Crystal & Symmetry & Case & Theory & Remark & Result & experimental value \\
\hline
scandium vanadate (ScVO4) & C2/c, monoclinic & silver dopant on a vanadium site, 1 out of 4 & r2SCAN+D3(BJ)-ATM & - & theoretical largest gap near EF 1.087 eV; theoretical gap between the highest occupied and lowest unoccupied levels 1.087 eV & undoped ScVO4 (I41/amd): optical gap 3.49 eV (77 K, lowest band of the luminescence excitation spectrum) \\
Ca2ScBiO6 & P21/c, monoclinic & antimony dopant on a bismuth site, 1 out of 4 & HSE06 hybrid DFT & - & theoretical largest gap near EF 3.808 eV; theoretical gap between the highest occupied and lowest unoccupied levels 3.808 eV & - \\
Tl2ZnSnSe4 & I-42m, tetragonal & - & r2SCAN meta-GGA & - & theoretical largest gap near EF 0.899 eV; theoretical gap between the highest occupied and lowest unoccupied levels 0.899 eV & - \\
ordered W0.4Mo0.6S1.2Se0.8 & Cm, monoclinic & neutral vacancy on the molybdenum sublattice (site 1 of 3), 30-atom host supercell & HISS & doubtful & theoretical largest gap near EF 0.461 eV & - \\
Mg3CdZn2Se6 & Cm, monoclinic & neutral fluorine interstitial, 36-atom host supercell & HSE06 hybrid DFT & - & theoretical largest gap near EF 2.542 eV; theoretical gap between the highest occupied and lowest unoccupied levels 0.000 eV & - \\
In2Ga5P6As & P1 & Al substituting for In (next to 2 As and 2 P), 1 in 4 & HSE06 hybrid DFT & - & theoretical largest gap near EF 2.147 eV; theoretical gap between the highest occupied and lowest unoccupied levels 2.147 eV & - \\
Ga6NP5 & C222 & - & revTPSS & - & theoretical largest gap near EF 0.825 eV; theoretical gap between the highest occupied and lowest unoccupied levels 0.825 eV & - \\
Be2SnSiP4 & I-4 & Au substituting for Be (site 1 of 2), 1 in 10 & r2SCAN+D3(BJ)-ATM & doubtful: the moment doesn't fit the electron count, so bands are partly filled on this k-mesh & theoretical largest gap near EF 0.681 eV; theoretical gap between the highest occupied and lowest unoccupied levels 0.000 eV & - \\